AgCd2GaSe2S2 (Cm); hybrid DFT (HSE06); calculated band gap 0.98 eV
wadeite-type K2O9Si3Ti; r²SCAN+rVV10; bulk modulus 84 GPa
Pd4Cu5Al (C2/m), no spin; r²SCAN+rVV10; density 9.93 g/cm³; cohesive energy 4.54 eV/atom; states at Fermi level 0.239 per eV per atom
cobalt monoboride (Pnma), face: (1 0 1), rich: B; DFT (r2SCAN); surface energy of the lowest termination of (101) at the B-rich limit 2.46 J/m²; work function of the lowest termination of (101) at the B-rich limit 5.08 eV
GaHo2Se (Cmcm); hybrid DFT (HSE06) (remark: 4f levels left out); calculated band gap 0.00 eV
YP5 (P21/m), (10-1) surface; DFT (r2SCAN) (remark: on (10−1), next to P and Y); barrier to splitting adsorbed H2 in r2SCAN 1.13 eV; barrier to splitting gaseous H2 in r2SCAN 0.907 eV; energy of H2's fragments side by side in r2SCAN 0.61 eV; transition-state energy for splitting H2 in r2SCAN 0.91 eV
AsHfZr (Pnma); DFT (r2SCAN); energy of formation -0.98 eV/atom
Ti7S12 (P-1); DFT (r2SCAN); net moment 0.00 μB/atom
Fe4Rh3 (R-3m), (10-17) surface; DFT (r2SCAN); work function 4.65 eV
Cd4SSe3 (Pmn2_1), Se-site Sn; r²SCAN+rVV10, against HSE06's band edges; defect's donor level, below the conduction-band bottom 0.66 eV; defect's acceptor level, above the valence-band top 1.42 eV; defect's deepest level, from the nearer band edge 0.66 eV; peak of the defect's emission 0.52 eV; defect's classical barrier to capture 0.12 eV
MnO7RuSr3 (Cmcm); DFT (r2SCAN); shear modulus 78 GPa; Young's modulus 194 GPa
BaSnO3 (R-3); DD-RSH-CAM with spin-orbit coupling; calculated band gap 5.84 eV; vs experiment: BaSnO3 (cubic): band gap 2.95 eV (single crystal, indirect, undoped, optical absorption)
AlFe3Mn4 (Immm), (001)-oriented surface; the study of adsorption in BEEF-vdW (on RPBE's structures); spread of the adsorption energy of H over BEEF-vdW's ensemble 0.07 eV; spread of the adsorption energy of S over BEEF-vdW's ensemble 0.16 eV; spread of the adsorption energy of H less that of S over BEEF-vdW's ensemble 0.15 eV
MnFe4Ge (Cmmm), (010) surface; DFT (r2SCAN); surface energy 1.46 J/m2
PtSi64 (R-3m); hybrid DFT (HSE06); calculated band gap 0.84 eV
galena (lead monosulfide) (Fm-3m); HSE06+D3; volume 25.3 Å³/atom; vs experiment: volume 25.91 Å³/atom (150 K, diffraction)